Simulation summary

trigonal MoP in P3m1, W substituting for Mo (WMo), 1 in 18 by TM (remark: doubtful: it includes the strain energy of another functional's geometry) → substitution energy 0.51 eV
monoclinic Sc5AsSe5(100) surface in C2/m, 11.4 Å film by mBEEF → work function 3.80 eV
trigonal TiMoSiC3 in P3m1, neutral C on the Si site (CSi) (site 1 of 2), 48-atom cell by DFT (r2SCAN) → density of states within about 0.4 eV of the Fermi level 0.224 states/eV per atom
triclinic FeSi4P4 in P1, Ru substituting for Fe (RuFe), 1 in 4 by DFT (LDA) → theoretical widest gap near the Fermi level 0.982 eV, theoretical gap between filled and empty levels 0.982 eV [experiment: undoped FeSi4P4 (P1): band gap = 1.18 eV (powder, diffuse reflectance)]
tetragonal Pd5CuSe8 in I-4m2, neutral Cu on the Pd site (CuPd) (6-fold site), 28-atom cell by DFT (r2SCAN) → density of states within about 0.4 eV of the Fermi level 0.502 states/eV per atom
NiAgCu2 in I4/mmm, (100) surface, 5.6 Å film by PET-OMat-S (machine-learned potential) → surface energy 1.48 J/m²
tetragonal BaNb5O8 in P4/m, neutral interstitial Nb (Nb(i)), 28-atom cell, from the pure elements by hybrid DFT (HSE06) (remark: doubtful: it includes the strain energy of another functional's geometry) → defect formation energy 7.44 eV
tetragonal LaZnNiGe2 in I-4m2, Au substituting for Zn (AuZn), 1 in 5 by r2SCAN+rVV10 → density of states within about 0.4 eV of the Fermi level 0.366 states/eV per atom
cubic BaZrO3 in Pm-3m, Cr substituting for Zr (CrZr), 12.5% Cr by hybrid DFT (HSE06) (remark: doubtful) → theoretical widest gap near the Fermi level 2.069 eV [experiment: undoped BaZrO3 (cubic perovskite, Pm-3m): band gap = 5.3 eV]
tetragonal CoPt2Cu(110) surface in P4/mmm, 3.8 Å film by DFT (LDA) → net moment 0.70 μB per atom
trigonal Au4Ga3Sn3 in P3m1 by DFT (PBEsol) (remark: doubtful) → density of states within about 0.4 eV of the Fermi level 0.356 states/eV per atom
tetragonal Au5AgGa in P4/mmm, neutral Au vacancy (VAu) (12-fold site), 28-atom cell by DFT (PBEsol) → density of states within about 0.4 eV of the Fermi level 0.321 states/eV per atom
tetragonal AgZn2Ga in P4/mmm by r2SCAN+D4+SOC (remark: doubtful) → mean Fermi velocity 10.75 10⁵ m/s
hexagonal CrRh5 in P-62m by DFT (PBEsol) → lowest optical phonon at the zone centre (negative if imaginary) 158.0 cm⁻¹
monoclinic Pd3NiGe4 in Pm, neutral Pd vacancy (VPd) (site 2 of 3), 32-atom cell by DFT (LDA) → density of states within about 0.4 eV of the Fermi level 0.317 states/eV per atom
Au2InSn3 in P-6m2, Al substituting for Sn (site 4 of 4), 1 in 18 by DFT (LDA) (remark: doubtful: it includes the strain energy of another functional's geometry) → substitution energy -0.22 eV
beta-Ge3N4 in P63/m, Ni substituting for Ge, 8.33% Ni by DFT (r2SCAN) → lattice constant a 8.060 Å, lattice constant c 3.084 Å, mean distance from the doped site to its 4 nearest neighbours 1.861 Å, change in volume per atom 0.656 %
orthorhombic Ga3PAs2 in C222_1, neutral P on the As site (PAs) (site 2 of 2), 24-atom cell by DFT (r2SCAN) → mean outward shift of the defect site's first shell of neighbours -0.056 Å, largest shift of a host atom 0.059 Å
orthorhombic ordered In0.75Ga0.25P0.75As0.25 in Amm2, neutral P vacancy (VP) (next to 1 Ga and 3 In), 32-atom cell, from the pure elements by r2SCAN+D3(BJ) → defect formation energy 2.86 eV
rhombohedral TaS2 in R-3m, Sb substituting for Ta (SbTa), 1 in 8 by DFT (LDA) → density of states within about 0.4 eV of the Fermi level 0.420 states/eV per atom
LiTaCoGa in F-43m by DFT (r2SCAN) → energy of formation -0.28 eV per atom
ZnPS3 in R-3, sheet, 4 layers by BEEF-vdW → ionization potential 6.48 eV
rhombohedral ordered Cd0.8Zn0.2Se0.2Te0.8 in R3m by DFT (LDA) (remark: doubtful: it includes the strain energy of another functional's geometry) → energy of formation -0.31 eV per atom
monoclinic Li3RuO4 in P2/c, neutral Li vacancy (VLi) (site 2 of 3), 32-atom cell by GW (G₀W₀@r2SCAN) → theoretical widest gap near the Fermi level 1.246 eV, theoretical gap between filled and empty levels 1.246 eV
cubic RhPdNiAl(110) surface in F-43m, 6.3 Å film by SevenNet-l3i5 (machine-learned potential) → surface energy 1.60 J/m²
trigonal WTiSi3C5 in P3m1, B substituting for C (BC) (next to 1 Si and 3 Ti), 1 in 20 by SevenNet-0 (machine-learned potential) (remark: doubtful: the cell's symmetry or starting geometry may have kept it from a lower structure) → substitution energy 2.18 eV
tetragonal BaSr4Zn in P4/mmm by hybrid DFT (HSE06) (remark: doubtful: it includes the strain energy of another functional's geometry) → energy of formation -0.02 eV per atom
monoclinic MgIn2(010) surface in Cm, 5.0 Å film by hybrid DFT (HSE06) → work function 3.90 eV
monoclinic ScHf3Te8 in C2/m by r2SCAN+D3(BJ) → density of states within about 0.4 eV of the Fermi level 0.250 states/eV per atom
rhombohedral KBiTe2(10-10) surface in R-3m, 5.2 Å film by DFT (PBEsol) → work function 4.68 eV
orthorhombic V2CuNi5 in Cmmm by DFT (r2SCAN) → density of states within about 0.4 eV of the Fermi level 0.767 states/eV per atom
monoclinic ordered MgIn0.5Al1.5O4 in C2/m, Si substituting for Al (SiAl) (4-fold site), 1 in 6 by MS0 (remark: doubtful: it includes the strain energy of another functional's geometry) → substitution energy 3.83 eV